DFT results

crystal & space group & case & method & remark & result & expt. \\
\hline
GaAlNAs & P3m1 & (11$\bar{2}$0) face, d$_{slab}$ = 5.3 Å & PBEsol & - & ionization potential 5.11 eV & - \\
Cd$_2$Zn$_3$S$_4$Se & R3m & - & PBE & - & lattice constant a 4.016 Å; lattice constant c 49.66 Å & - \\
ordered GaTe$_{0.5}$Se$_{0.5}$ & P$\bar{3}$m1 & free-standing 2D crystal, 1-layer & LAK & - & theoretical smallest direct gap 1.915 eV & GaTe0.5Se0.5 (alloy, monoclinic, C2/m): band gap = 1.8 eV (nanostructure, photoluminescence) \\
orthorhombic iridium monosilicide & - & (001) face, d$_{slab}$ = 6.3 Å & PBEsol & - & mean distance to the nearest neighbour 2.375 Å; distance between the film's outermost nuclei 5.211 Å; shortest distance between two atoms 2.365 Å & - \\
ordered Ga$_{0.5}$Al$_{0.5}$N & Cm & Cd substitutional on Al (Cd$_\text{Al}$) (site 2 of 3), 1 out of 9 & r²SCAN & - & net spin moment of the cell 1 μB; largest spin moment on one atom 0.175 μB & - \\
Y5Si3 & P63/mcm & Bi substituting for Si, 8.33% Bi & r²SCAN & - & lattice constant a 8.508 Å; lattice constant c 6.400 Å; mean distance from the doped site to its 11 nearest neighbours 3.300 Å; change in volume per atom 1.374 % & - \\
ordered AlTe$_{0.5}$Se$_{0.5}$ & - & S substitutional on Se (S$_\text{Se}$) in a sheet, 1 out of 12 & PBE+D3 & doubtful & electron affinity 3.69 eV & - \\
ordered GeTe$_{0.25}$S$_{0.75}$ & - & free-standing 2D crystal & PBE0@PBE & - & theoretical band gap 2.38 eV & - \\
CrWCN & Pmm2 & V substituting for Cr, 12.5% V & r2SCAN+rVV10 & - & density of states within about 0.4 eV of the Fermi level 0.372 states/eV per atom & - \\
KMgAs & P6$_3$mc & Sb substitutional on Mg (Sb$_\text{Mg}$), 1 out of 8 & AM05 & doubtful: the moment doesn't fit the electron count, so bands are partly filled on this k-mesh & net spin moment of the cell 0.666 μB; largest spin moment on one atom 0.231 μB & - \\
fcc Ir & Fm-3m & (001) surface, 3.8 Å film & r²SCAN & - & surface energy 3.13 J/m2 & - \\
zirconium oxide & - & (100)-oriented film, about 8 Å thick, with sulfur in place of the outermost oxygen & PBEsol & - & ionization potential 6.57 eV & - \\